Formula  Space group  Case  expt.  Method  Remark  Volume [Å³/atom]
BeSiBiSb  Cc  -  -  HSE06 hybrid DFT  -  25.6
tetragonal FeIr2Cd3  P4/mmm  -  -  r2SCAN meta-GGA  not the ground state  16.5
MgSc2In  Cmcm  -  -  PET-OMAD-S (machine-learned potential)  -  21.8
tetragonal TiCoIrSn  I-4m2  -  -  r2SCAN+rVV10  -  14.6
NaLi2YSb2  P-3m1  -  -  HSE06 hybrid DFT  -  22.6
monoclinic GaAl2N2P  Cm  -  -  DFT (PBEsol)  -  13.4
In4As3Sb  P3m1  -  -  SG4  -  29.7
tetragonal CsRbGeBr4  I4mm  -  -  MACE-MPA-0+D3(BJ) (machine-learned potential)  -  38.1
orthorhombic HfMoGe  Pnma  ε_[010] = +0.5%, uniaxial  -  r2SCAN+D3(BJ)  -  16.9
GaAl2As3  I-4m2  -2.4% biaxial strain in the (110) plane  -  PET-OMAD-S (machine-learned potential)  -  22.3
tetragonal MgCoGe  P4/nmm  +0.75% biaxial strain parallel to (001)  -  PET-OMAD-S (machine-learned potential)  -  15.2
cubic Mn2FeIn  F-43m  -  -  r2SCAN meta-GGA  not the ground state  15.6
monoclinic ordered Mg0.25Cd0.5Hg0.25S0.25Se0.75  Pm  -  -  DFT (PBEsol)  -  26.9
monoclinic ordered MgHf0.5Zr0.5N2  P2/m  -  -  MS1  -  11.3
orthorhombic ordered Sn0.5Si0.5O2  P2221  -  -  r2SCAN meta-GGA  -  17.7
CdZn2SeTe2  P2  +2.4% uniaxial strain along [010]  -  r2SCAN meta-GGA  -  26.0
rhombohedral CaCd2ZnSe4  R3m  at a pressure of 2 GPa  -  DFT (PBEsol)  -  26.9
vacancy-ordered double perovskite Rb2PtBr6  Fm-3m  -  -  HSE06 hybrid DFT  -  33.7
tetragonal TaNb2Mo5  I4/mmm  -  -  r2SCAN+SOC  -  16.4
cubic Zr2RuRh  Fm-3m  -  -  DFT (PBEsol)  -  17.1
rhombohedral Y6BiO12  R-3  ε_[0001] = -2.4%, uniaxial  -  r2SCAN+SOC  -  13.8
monoclinic Al2Ge2O7  C2/m  -  Al2Ge2O7 (C2/c): volume = 11.39 Å³/atom (diffraction)  DFT (PBEsol)  -  10.8
monoclinic NiP2 (nickel diphosphide)  P21/c  -  NiP2 (C2/c): volume = 14.59 Å³/atom (diffraction)  DFT-LDA  -  13.4
monoclinic ordered Ga0.5Al0.5As0.75Sb0.25  C2  -1% biaxial strain parallel to (001)  -  DFT (PBEsol)  -  23.9
monoclinic ordered Ga0.25In0.75P0.75Sb0.25  Cm  -  -  HSE06 hybrid DFT  -  26.4
orthorhombic ordered CaTe0.2Se0.8  Immm  at a pressure of 1 GPa  -  DFT (PBEsol)  -  25.9
YAlO3  Pnma  -  YAlO3 (P63/mmc): volume = 12.34 Å³/atom (diffraction)  BEEF-vdW  -  10.5
tetragonal Mg2AuAg  I-4m2  -  -  OFR2  -  17.2
trigonal Ag3InAl6  P-3m1  -  -  r2SCAN meta-GGA  -  17.4
Al3P2As  Pmm2  -  -  GFN1-xTB (tight binding)  -  21.4
zinc-blende cadmium(II) selenide  -  -3% biaxial strain parallel to (111)  unstrained CdSe (P63mc): volume = 28.05 Å³/atom (diffraction)  SevenNet-0 (machine-learned potential)  -  29.0
monoclinic Na2LaYTe4  P2/m  -  -  DFT (PBEsol)  -  32.1